Simulation summary

compound & space group & case & method & remark & result & experimental value \\
\hline
LiBaF3 & Pm-3m & - & DFT-PBEsol & - & calculated lowest direct band-gap energy E$_{dir}$ 6.591 eV & optical gap 10.08 eV (single crystal, VUV absorption edge) \\
HfTiN$_2$ & P4/mmm & -1% equibiaxial strain in (001) & DFT-PBEsol & - & out-of-plane strain normal to (001) 0.445 % & - \\
Al$_2$NbSbO$_8$ & Cm & - & PBE0 & - & calculated VBM–CBM gap 5.6 eV & - \\
MoWO6 & Amm2 & -0.8% biaxial strain in the (001) plane & DFT-PBE & doubtful & harmonic average of the effective mass of holes over crystal directions 1.617 m_e & - \\
Mg$_2$CdZnO$_4$ & P4/mmm & - & DFT (LDA) & doubtful: the gap is so narrow that the bands may be inverted & electron effective mass 0.22 m_e & - \\
Pb$_2$ZrTiO$_6$ & Pmm2 & (010) biaxial strain, ε$_∥$ = +2.25%, ε$_⊥$ = 0 & PBE0 & - & calculated lowest direct band-gap energy E$_{dir}$ 4.379 eV & - \\
SrCaZr$_2$O$_6$ & Fm$\bar{3}$m & - & DFT-PBE & - & average volume per atom 14 A^3/atom & - \\
1T-PtSe$_2$ & - & - & DFT (LDA) & - & E$_{form}$ -0.4 eV/atom & - \\
NaCuSe & P4/nmm & uniaxial [110] strain of -1% & DFT (LDA) & - & wavenumber of the lowest-lying optical phonon at the Brillouin zone centre (negative if imaginary) 60.04 cm-1 & - \\
CaAl$_2$TiO$_6$ & P4/mmm & - & MACE-MPA-0 (machine-learned potential) & - & elastic stiffness constant C$_{44}$ 104.5 GPa; Voigt-Reuss-Hill Poisson ratio ν$_{VRH}$ 0.245; polycrystalline longitudinal sound velocity 9.186 km s⁻¹; S-wave velocity of the polycrystalline material 5.335 km s⁻¹; Debye temperature Θ$_D$ from the average sound velocity 823.8 K & - \\
BaSrZrTiO6 & P42/m & - & DFT-PBEsol & - & average volume per atom 13 A^3/atom & - \\
RuPt4 & I4/mmm & -0.75% biaxial strain in the (001) plane & DFT-PBE & - & average volume per atom 15 A^3/atom & - \\